Simulation summary

Task: estimate the r2SCAN result for KSrBiO3 in P-3.
Answer: net magnetization 0.00 μ_B/atom

Q: What does HSE06 give for monoclinic KGeBrF2 in P21/m, No. 11?
A: The theoretical Eg^dir is 4.62 eV.

Q: What does r2SCAN give for orthorhombic K2P3 in Fmmm, No. 69?
A: The E_f is -0.57 eV per atom.

Task: estimate the r2SCAN result for monoclinic BiPO4 in P21/m, No. 11.
Answer: theoretical energy band gap 4.54 eV
Experimentally, it has an optical gap of 4.2 eV (from a Tauc plot for an indirect gap, at an unstated temperature, by diffuse reflectance, on a powder).

Task: estimate the r2SCANh result for ZnAs in Pbca.
Answer: net magnetization 0.00 μ_B/atom

Task: estimate the DD-r2SCANH with spin-orbit coupling result for monoclinic GaRhO3 in C2/m, No. 12.
Answer: lowest direct band-to-band transition energy minus band gap in DD-r2SCANH 0.04 eV

Q: What does r2SCAN give for LiZnGe in P-6m2?
A: The solar-weighted absorptance of a planar surface is 49 %, the quasi-static Q_LSPR (−ε1/ε2) at 300 nm is 0.75, the reflectance (300 nm) is 67 %, the visible light transmittance of a film 10 nm thick is 16 % and the polarised reflectance contrast ΔR at 300 nm is 1 points.

Q: What does r2SCAN, at 300 K with vibrations give for orthorhombic Y2Co3Al9 in Cmcm, No. 63?
A: The V(300 K) from r2SCAN with phonon contributions is 15.69 Å³ per atom.
As measured, it has a volume of 15.83 Å³/atom (diffraction).

Task: estimate the r2SCAN+D4 result for tetragonal TeO2 in P-421m, No. 113.
Answer: E_f -1.08 eV per atom
As measured, TeO2 (P41212) has a formation enthalpy of -77.58 kcal/mol, or -1.121 eV/atom (291 K).

Task: estimate the r2SCAN+rVV10 result for tetragonal Li2MgIr2 in I4/mmm, No. 139 (remark: the magnetic order is undecided).
Answer: largest atom-resolved magnetic moment 0.17 μB, saturation magnetisation μ_0M_s 0.05 T, Fermi-level spin polarization magnitude 10 % and energy advantage of parallel spin alignment over the best alternative arrangement 0.8 meV per magnetic atom

Q: What does r2SCAN+rVV10 give for CuAg4Al8 in I4mm?
A: The ωp (maximum over directions) is 7.65 eV and the largest minus smallest principal plasma frequency is 3.21 eV.

Q: What does r2SCAN give for orthorhombic RbNaMg2F6 in Pmm2, No. 25?
A: The high-frequency dielectric constant is 2.01, the lowest optical phonon frequency is 54 1/cm, the highest phonon frequency at Γ with the non-analytical term correction is 604 1/cm and the Pekar factor 1/ε∞ − 1/ε_0 is 0.421.

Q: What does r2SCAN give for zinc-blende GaP?
A: The r2SCAN starting-point direct band gap is 2.28 eV.
Experimentally, GaP (F-43m) has a smallest direct gap of 2.88 eV (0 K, optical absorption).

Q: What does r2SCAN+rVV10 give for Rb2PtI4 in P4/mmm?
A: The net magnetization is 0.00 μ_B/atom.

Task: estimate the r2SCAN result for hexagonal CaZnIn in P63/mmc, No. 194.
Answer: hyperbolic bandwidth 0.10 eV, C* value in CIELAB colour space 12, L* 82, color coordinate a* 1, b* 12 and minimum plasma energy over polarizations 4.28 eV

Task: estimate the r2SCAN result for orthorhombic Rh2B in Pnma, No. 62.
Answer: density ρ 10.45 g cm⁻³, energy above the lowest-energy combination of other phases 83 meV atom⁻¹, cohesive energy of the solid 5.92 eV per atom and DOS at the Fermi level 0.77 per eV per atom

Task: estimate the r2SCAN result for YPtSi in I41md.
Answer: net magnetization 0.00 μ_B/atom

Task: estimate the r2SCAN result for BaBi2Sb2O9 in I4/mmm.
Answer: conduction-band density of states effective mass 0.47 mₑ, smallest principal value of the conduction-band effective mass tensor 0.32 mₑ, maximum directional electron effective mass 1.36 mₑ, splitting between the lowest and next conduction bands at the conduction band minimum 1.91 eV, hole density-of-states effective mass 4.08 mₑ and mh* along the lightest direction 1.52 mₑ

Q: What does PBEsol give for HfBiH in P4/nmm?
A: The ρ(300 K) is 60.5 micro-ohm cm.

Task: estimate the r2SCAN result for hexagonal PtAl in P63/mmc, No. 194.
Answer: E_f -0.96 eV per atom
In the lab, PtAl (P213) shows a formation enthalpy of -47.95 kcal/mol (298 K).

Q: What does r2SCAN give for chalcopyrite CuInS2 in I-42d?
A: The net magnetization is 0.00 μ_B/atom.

Task: estimate the r2SCAN result for tetragonal Sm2VO4(PO4) in I-4m2, No. 119.
Answer: rigidity modulus 49 GPa and elastic modulus (E) 132 GPa

Q: What does HSE06 give for rhombohedral ZnBeSi2O6 in R-3, No. 148?
A: The theoretical Eg^dir is 6.14 eV.

Task: estimate the r2SCAN result for tetragonal KSn2Br5 in I4/mcm, No. 140 (remark: or more).
Answer: maximum directional electron effective mass 50 mₑ